DFT results

tetragonal RuSrO$_{3}$ in #140 (+1% biaxial strain in the (110) plane, other dimensions held) was studied in TASK, where its magnetization M equals 0.44 Bohr magnetons per atom. Measurements on unstrained RuSrO3 (orthorhombic perovskite, Pnma) find a saturation moment per atom of 0.28 μB.
Au$_{2}$SrBa in #123 was studied in LAK, where its enthalpy of formation equals -0.86 eV atom⁻¹.
Within GGA-PBEsol, VIr3 in Pm-3m (+1.5% uniaxial strain along [001]) is found to have a V/N of 13.7 Å³ per atom. In the lab, unstrained VIr3 (Pm-3m) shows a volume of 13.85 Å³/atom (diffraction).
Within HSE03, gamma-MoC in #187 is found to have an electronic density of states near the Fermi level (within about 0.2 eV) of 0.169 states/eV per atom and a mean magnitude of the group velocity on the Fermi surface of 6.164 10⁵ m/s.
Within r²SCAN, Sn$_{2}$LaGe$_{2}$ in #164 is found to have a calculated density of 6.448 g/cc, a mean NN distance of 2.838 angstrom, a lattice parameter along the a axis of 4.843 angstrom, a lattice parameter c of 6.612 angstrom and a ⟨d⟩ from the Sn site to its 4 NNs of 2.816 angstrom.
SnAg$_{5}$ in #155 was studied in rSCAN, where its electronic density of states near the Fermi level (within about 0.2 eV) equals 0.272 states/eV per atom.
Within GGA-PBEsol, MoMg$_{3}$As$_{4}$ in #31 is found to have a K$_{0}$ of 49 GPa.
Sr5CaAg4Li2 in C2/m was studied in r2SCAN+SOC, where its electronic density of states near the Fermi level (within about 0.4 eV) equals 0.747 states/eV per atom.